Calculated properties

trigonal AlGa<sub>2</sub>PAs<sub>2</sub> [P3m1] was studied in GGA-PBEsol (remark: doubtful), where its static dielectric constant κ equals 13.4.

Measurements on unstrained Ti3O (P-31c) find a volume of 13.72 Å³/atom (diffraction). trigonal Ti<sub>3</sub>O [P312] (-1% (0001) biaxial strain) was studied in CHGNet 0.3.0 (machine-learned potential), where its V/N equals 13.6 A^3/atom.

Within HSE06, tetragonal RbBr<sub>2</sub>Cl [P4/mmm] is found to have a calculated band gap E<sub>g</sub> of 2.77 eV.

Within GGA-PBEsol, pyrophanite (TiMnO<sub>3</sub>) [R-3] (-3% (0001) biaxial strain) (remark: doubtful) is found to have a strain-induced change in total energy of 21.06 meV per atom.

orthorhombic Al<sub>3</sub>TaLaSr<sub>3</sub>O<sub>12</sub> [Amm2] (ε_[100] = +0.8%, uniaxial) was studied in MACE-MPA-0 (machine-learned potential), where its strain-induced change in total energy equals 0.526 meV per atom and its uniaxial stress (+ tensile, − compressive) equals 1.757 GPa.

tetragonal MnN [I-4m2] (-0.75% (001) biaxial strain) was studied in PET-OMat-S (machine-learned potential), where its V/N equals 9.9 A^3/atom.

Within GGA-PBE, TiNbRu2 [Fm-3m] (at 5 GPa) is found to have a lowest optical-branch frequency at the BZ center (negative for an imaginary mode) of 186.0 cm⁻¹.

Au2CuSn3 [P-3m1] (+1.5% uniaxial strain along [0001]) was studied in PET-OMat-S (machine-learned potential), where its strain-induced change in total energy equals 1.233 meV per atom and its uniaxial stress (+ tensile, − compressive) equals 1.155 GPa.

Within HSEsol, tetragonal HgMn<sub>2</sub>Te<sub>3</sub> [I-4m2] (AFM, alternating (110) planes) is found to have a total magnetic moment per atom of 0.00 μB per atom.

Within GGA-PBEsol, tetragonal Al<sub>6</sub>Cu<sub>2</sub>CoMn<sub>3</sub> [P4/mmm] (at a pressure of 10 GPa) is found to have a volume strain ε<sub>V</sub> of -6.036 %.

Experiment gives Pt2Si (I4/mmm) at ambient pressure a volume of 15.49 Å³/atom (diffraction). hexagonal Pt<sub>2</sub>Si [P6<sub>3</sub>/mmc] (at a pressure of 6 GPa) was studied in GGA-PBE, where its V/N equals 14.7 A^3/atom.

In experiments on unstrained SrCl2 (Fm-3m), the band gap is 7.5 eV. fluorite-type SrCl2 [Fm-3m] (+1.5% shear strain between [110] and [001]) was studied in GGA-PBEsol, where its calculated smallest valence-to-conduction band gap at the same k-point equals 5.359 eV.

Within GGA-PBEsol, MgGaAlSe4 [I-4] (at 1 GPa) is found to have a static dielectric constant κ of 9.0.

Within GGA-PBE, IrCo2Pt [C2/m] (+1% biaxial strain in the (001) plane) is found to have a DOS within ~0.2 eV of E<sub>F</sub> of 1.163 states/eV per atom, a Fermi velocity averaged over the Fermi surface of 3.238 10⁵ m/s, a degree of spin polarisation around E<sub>F</sub> of -39.30 % and a largest local magnetic moment (spin contribution) of 1.897 μ_B.

Within HSE06@PBE, orthorhombic Hf<sub>4</sub>Bi<sub>2</sub>NaKO<sub>12</sub> [Pmm2] is found to have a calculated band gap E<sub>g</sub> of 5.01 eV.

orthorhombic Ga<sub>2</sub>InAs<sub>2</sub>Sb [Imm2] was studied in r2SCAN+rVV10 (remark: doubtful: the gap is so narrow that the bands may be crossed or inverted), where its calculated smallest valence-to-conduction band gap at the same k-point equals 0.015 eV.